1. BaMg2P2O8 (R-3, #148): r2SCAN+D3(BJ)-ATM mean atomic volume 11.9 Å^3/atom
2. Mg3SiO (Pm-3m): MACE-MPA-0 (machine-learned potential) mean atomic volume 15.4 Å^3/atom
3. TaMnPt2 (Fmmm, #69): PET-OMat-S (machine-learned potential) mean atomic volume 15.3 Å^3/atom
4. Zn3CdO2S2 (C2, #5): hybrid DFT (HSE06) mean atomic volume 16.5 Å^3/atom
5. SrNb2O6 (Pbam, #55): PBE0-1/3 mean atomic volume 13.2 Å^3/atom [experiment: SrNb2O6 (P21/c): volume 13.18 Å³/atom (diffraction)]
6. LiTlC (F-43m): TM mean atomic volume 14.0 Å^3/atom
7. Fe2Pt3 (I4/mmm, #139): DFT (PBEsol) mean atomic volume 13.8 Å^3/atom
8. YPd5Te (P4/mmm, #123): DFT (PBEsol) mean atomic volume 17.8 Å^3/atom
9. Sr2NiZnN (P4/mmm): hybrid DFT (HSE06) mean atomic volume 21.2 Å^3/atom
10. CaC2N2S2 (C2/c, #15): MACE-MPA-0+D3(BJ) (machine-learned potential) mean atomic volume 17.2 Å^3/atom [experiment: volume 17.37 Å³/atom (diffraction)]
11. Ca6SeTe2S3 (C2, #5): DFT (PBEsol) mean atomic volume 25.7 Å^3/atom
12. Sr2Ag2NiO2Se2 (I4/mmm, #139): DFT (r2SCAN) (remark: doubtful) mean atomic volume 18.1 Å^3/atom
13. Mg2CdZnSe4 (P-42m, #111): r2SCAN+D3(BJ)-ATM mean atomic volume 25.6 Å^3/atom
14. RbCa2Cl5 (Immm): DFT (PBEsol) mean atomic volume 26.3 Å^3/atom
15. TiAuZnGa (Pmmm): optB86b-vdW mean atomic volume 15.7 Å^3/atom
16. Ba3SrTa2O9 (P-3m1): r2SCAN+D3(BJ)-ATM mean atomic volume 15.4 Å^3/atom [experiment: Ba3SrTa2O9 (P63/mmc): volume 16.34 Å³/atom (diffraction)]
17. MnHfF6 (R-3, #148): HISS mean atomic volume 17.4 Å^3/atom
18. Cd4Hg2S3TeSe2 (Cm), -3.6% biaxial strain in the (001) plane: HISS mean atomic volume 26.6 Å^3/atom
19. RaInO6I (P312, #149): DFT (r2SCAN) mean atomic volume 16.8 Å^3/atom
20. CdSe (P4_2/mnm, #136): DFT (r2SCAN) mean atomic volume 30.3 Å^3/atom [experiment: CdSe (P63mc): volume 28.05 Å³/atom (diffraction)]
21. LuScHfC2 (Imm2, #44): hybrid DFT (HSE06) mean atomic volume 16.2 Å^3/atom
22. AgAlO2 (P6_3/mmc, #194), +1.5% biaxial strain parallel to (11-20): DFT (r2SCAN) mean atomic volume 11.3 Å^3/atom [experiment: unstrained AgAlO2 (P63/mmc): volume 11.09 Å³/atom (diffraction)]
23. CuAu-I-type MnPd, -0.5% biaxial strain parallel to (001): DFT (PBEsol) mean atomic volume 13.9 Å^3/atom [experiment: unstrained MnPd (P4/mmm): volume 14.84 Å³/atom (diffraction)]
24. BaCa2PBi (P4mm, #99): hybrid DFT (HSE06) mean atomic volume 38.7 Å^3/atom